Calculated properties

Hf4Nb4ZnIn (Cmmm) by HSE12s -> D(E) averaged from about 0.2 eV below to about 0.2 eV above E_F 0.841 states/eV per atom
cubic Ni4TiMg (F-43m) by PBEsol -> lowest optical-branch frequency at the BZ center (negative for an imaginary mode) 92.57 cm^-1, total EPC strength λ 0.155, electron mean free path at 300 K 6.269 nm
Hf3Te2 (I4/mmm), +0.75% biaxial strain in the (001) plane by r2SCAN -> calculated band gap 0.00 eV
cubic Ga4PN3 (Pm-3m) by r2SCAN+SOC (remark: doubtful: the cell and its end members may not have kept one structure) -> mixing energy relative to GaN and GaP in the Fm-3m structure 407.1 meV per atom
AlPS3 (C2/m) by HSE06+D3(BJ) (remark: doubtful) -> m_e* 0.39 mₑ
h-MgO (P63/mmc), +0.75% biaxial strain in the (11-20) plane by PBEsol -> energy relative to the unstrained structure 0.705 meV per atom, average in-plane stress (tensile positive) 1.389 GPa
rock-salt tin monoselenide by HSE06 -> average volume per atom 27.1 A^3/atom; vs experiment: volume = 27.27 Å³/atom (diffraction)
cubic TiWTa2 (Fm-3m) by LDA -> D(E) averaged from about 0.2 eV below to about 0.2 eV above E_F 1.395 states/eV per atom, mean Fermi speed 4.840 10⁵ m/s
tetragonal BaLi2Te2 (I4/mmm) by SCAN+rVV10 -> harmonic mean of the directional hole effective masses 0.523 mₑ
monoclinic AlCsSe3 (Cc), biaxial ε_∥ = +0.8%, (001) plane by PBEsol -> calculated minimum vertical band gap 1.826 eV
tetragonal HfRb2FBr5 (I4mm) by r2SCAN (remark: doubtful) -> m_e* 1.56 mₑ
tetragonal Ru5NiPd2 (I4/mmm) by PBEsol -> D(E) averaged from about 0.2 eV below to about 0.2 eV above E_F 1.384 states/eV per atom, VRH shear modulus G 141.0 GPa, Young's modulus E in the Hill approximation 363.7 GPa, C11 436.3 GPa, C12 214.3 GPa, C13 223.5 GPa
tetragonal FeV5 (P4/mmm) by PBEsol -> C33 337.7 GPa, C44 56.74 GPa, Poisson's ratio (Voigt–Reuss–Hill average) 0.363, polycrystalline longitudinal sound velocity 6.619 km s⁻¹, shear sound speed (polycrystalline) 3.072 km s⁻¹, Debye characteristic temperature from elastic data 446.0 K
rhombohedral MgB2GeO6 (R-3) by SevenNet-0 (machine-learned potential) -> average volume per atom 9.1 A^3/atom
tetragonal indium vanadate (I41/a) by HISS (remark: without LO-TO splitting) -> maximum zone-center phonon frequency (no LO-TO splitting) 898 cm^-1; vs experiment: InVO4 (Cmcm): highest zone-centre phonon = 918 cm⁻¹ (Raman)
tetragonal AlBP2 (P-4m2), uniaxial strain ∥ [110]: -1% by PBEsol on HSE06 bands + SOC -> electron mobility averaged over all directions at 300 K 570.0 cm²/(V s), average electron mobility perpendicular to the stress at 300 K 678.3 cm²/(V s), direction-averaged hole drift mobility at 300 K 583.2 cm²/(V s), hole mobility along the stress direction at 300 K 585.9 cm²/(V s)
hexagonal ZnHf2N (P63/mmc), under 6 GPa by rev-vdW-DF2 -> calculated band gap 0.00 eV
tetragonal Al4CuTa (P4/mmm) by PBEsol -> lowest optical-branch frequency at the BZ center (negative for an imaginary mode) 130.4 cm^-1, phonon resistivity ρ_ph perpendicular to c at T = 300 K 25.20 μΩ·cm, c-axis resistivity due to electron-phonon scattering at 300 K 21.20 μΩ·cm, total EPC strength λ 0.483, electron mean free path at 300 K 5.573 nm
Ni2Al3 (I4/mmm) by HSE06 -> calculated band gap 0.00 eV
tetragonal NiRu2Y3 (P4/mmm), +2% (110) biaxial strain, out-of-plane dimension fixed by HSE06 -> D(E) averaged from about 0.2 eV below to about 0.2 eV above E_F 0.346 states/eV per atom, energy relative to the unstrained structure 11.45 meV per atom, average in-plane stress (tensile positive) 4.464 GPa
orthorhombic In2CuAg (Amm2) by r2SCAN+SOC -> formation energy from the elements 0.03 eV per atom
monoclinic TiZr2S3H3I3 (Cm), in the unit cell of Zr2TiS3H3Br3 by DD-r2SCANH -> calculated band gap 1.85 eV
orthorhombic iridium monoboride (Cmcm) by r2SCAN+rVV10+SOC -> average volume per atom 10.3 A^3/atom
rhombohedral Na3Rb2CsP2 (R-3m), in the unit cell of CsRb2Na3As2 by r2SCANh -> calculated band gap 0.96 eV